Calculations on a neutral O vacancy (V_{O}) (next to 2 Ge and 1 Ti) in Ge₂HfO₈Ti [Immm, orthorhombic] (36-atom host supercell) with r2SCAN yield a theoretical widest gap near the Fermi level of 0.815 eV and a theoretical gap between filled and empty levels of 0.736 eV.
With LDA, we obtain for Fe2MoNi2 [C2/m] (remark: doubtful: it includes the strain energy of another functional's geometry) an energy of mixing from Fe3Ni2 and Mo3Ni2 in the C2/m structure of 41.22 meV/atom.
Calculations on LaYNb2O8 [C2] with HSE06 yield a theoretical widest gap near the Fermi level of 5.255 eV and a theoretical gap between filled and empty levels of 5.255 eV.
Calculations on the (010) face of titanium dioxide [Pnma, orthorhombic] (d_slab = 7.5 Å) with HSE03 yield a theoretical band gap of 4.5 eV. When bulk TiO2 (anatase, I41/amd) is measured, the band gap is 3.3 eV (approximate value).
Calculations on Ag₂Cr₃S₆Te [P-62m, hexagonal] with MACE-MPA-0 (machine-learned potential) yield a formation energy of -0.4 eV/atom.
Calculations on β-silicon carbide with optB88-vdW yield a volume of 11 Å³/atom. As measured, it has a volume of 10.35 Å³/atom (diffraction).
With PBEsol, we obtain for a nanosheet of ordered Sb₂Se₀.₅S₂.₅ (remark: doubtful) an ionization energy of 6.1 eV.
With PW91+U, we obtain for CTaV [P3m1, trigonal] a density of states within about 0.4 eV of the Fermi level of 0.436 states/eV per atom.
With PBE0, we obtain for SnGeSi2O8 [C2] a theoretical widest gap near the Fermi level of 6.060 eV and a theoretical gap between filled and empty levels of 6.060 eV.
Calculations on a neutral W vacancy (V_{W}) in tungsten trioxide [Pm-3m, cubic] (32-atom simulation cell, W-rich chemical potentials) with PBE yield a formation energy of 18.1 eV.
Calculations on the (100) face of ordered InAs₀.₆Sb₀.₄ [Imm2, orthorhombic] (d_slab = 6.8 Å) with PBE yield a surface energy of 0.4 J/m2.
With MACE-MPA-0 (machine-learned potential), we obtain for the (11-20) surface of CsInO2 [P63/mmc] (5.1 Å film) a surface energy of 0.4 J/m2.
Calculations on the (11-20) face of AlGaNP [R3m, rhombohedral] (d_slab = 8.7 Å) with PBE+D4 yield an electron affinity of 4.4 eV.
With PET-OMAD-S (machine-learned potential), we obtain for Ag₄AuSr [P-6m2, hexagonal] a bulk modulus of 79 GPa.
Calculations on a (110) thin film of indium phosphide (about 8 Å thick, with antimony in place of the outermost phosphorus) with PBEsol yield a mean distance to the nearest neighbour of 2.573 Å, a height between the outermost atoms of 7.524 Å and a distance from a replaced site to the nearest atom of the rest of the film of 2.742 Å.
Calculations on N at a substitutional site (N_{C}) in diamond (carbon) (substitution level 1/54) with PBEsol yield a lattice constant a of 3.557 Å, a mean distance from the doped site to its 4 nearest neighbours of 1.581 Å and a change in volume per atom of 0.288 %.
With r2SCAN, we obtain for the (11-20) face of ordered Ge₀.₇₅Si₀.₂₅ [R3m, rhombohedral] (9.8-Å-thick slab passivated with hydrogen) a theoretical smallest direct gap of 1.257 eV.
With PBE, we obtain for the (001) face of CN₂Nb₂Zr [I4/mmm, tetragonal] (d_slab = 13.3 Å) a work function of 2.8 eV.
With LDA, we obtain for a nanosheet of 2H-niobium disulfide (4L) a density of states within about 0.2 eV of the Fermi level of 0.912 states/eV per atom.
With r2SCAN, we obtain for a neutral N vacancy (V_{N}) (next to 6 Zr) in ordered Hf₀.₆Zr₀.₄N [R-3m, rhombohedral] (30-atom host supercell) a density of states within about 0.4 eV of the Fermi level of 0.302 states/eV per atom.
Calculations on the (110) surface of SrCu2N2 [P2/m] (12.5 Å film) with PBE+D4 (remark: doubtful: it includes the strain energy of another functional's geometry) yield a surface energy of 0.2 J/m2.
Calculations on a sheet of 2H-MoTe2 [P63/mmc] (3 layers) with LDA yield a mean electron effective mass of 0.52 m_e.
Calculations on a neutral S vacancy (V_{S}) (next to 2 Bi and 1 Sb) in a sheet of BiS₃Sb₃Te₃ (20-atom host supercell) with PBEsol (remark: doubtful) yield an electron affinity of 4.3 eV.
With PBE, we obtain for As₂NbO₁₀Ta [Pm, monoclinic] a lattice constant a of 4.434 Å, a lattice constant b of 3.823 Å and a lattice constant c of 11.54 Å.
With PBE, we obtain for the (11-20) face of wurtzite aluminum antimonide [P6₃mc, hexagonal] (d_slab = 8.8 Å) a surface energy of 0.5 J/m2.
With SevenNet-l3i5 (machine-learned potential), we obtain for orthorhombic strontium stannate [Pnma, orthorhombic] a volume of 14 Å³/atom. As measured, it has a volume of 13.07 Å³/atom (diffraction).
Calculations on Co₉Ta₂W [R3m, rhombohedral] with r2SCAN yield a density of states within about 0.4 eV of the Fermi level of 0.820 states/eV per atom.
With PBE, we obtain for ordered PdGe₀.₅Si₀.₅ [Pmn2₁, orthorhombic] a density of states within about 0.2 eV of the Fermi level of 0.285 states/eV per atom.
Calculations on N incorporated on the S sublattice (N_{S}) in PdSSe [P2₁/c, monoclinic] (substitution level 1/8) with r2SCAN+rVV10 yield a lattice constant a of 5.541 Å, a lattice constant b of 5.642 Å, a lattice constant c of 7.719 Å, a mean distance from the doped site to its 3 nearest neighbours of 1.977 Å and a change in volume per atom of -2.238 %.
Calculations on the (110) face of ordered TiGa₀.₅Al₀.₅ [Pmmm, orthorhombic] (d_slab = 9.3 Å) with r2SCAN yield a work function of 4.4 eV.
Calculations on Nb₂O₃PdS₃ [Cm, monoclinic] with PBE+D3(BJ) yield a density of states within about 0.4 eV of the Fermi level of 0.128 states/eV per atom.
Calculations on Co₂Ge₂Pt₃Ru₂Si₂ [P3m1, trigonal] with MS2 (remark: doubtful: it includes the strain energy of another functional's geometry) yield an energy of mixing from Ru2Co5Ge2Si2 and Ru2Pt5Ge2Si2 in the P3m1 structure of -26.32 meV/atom.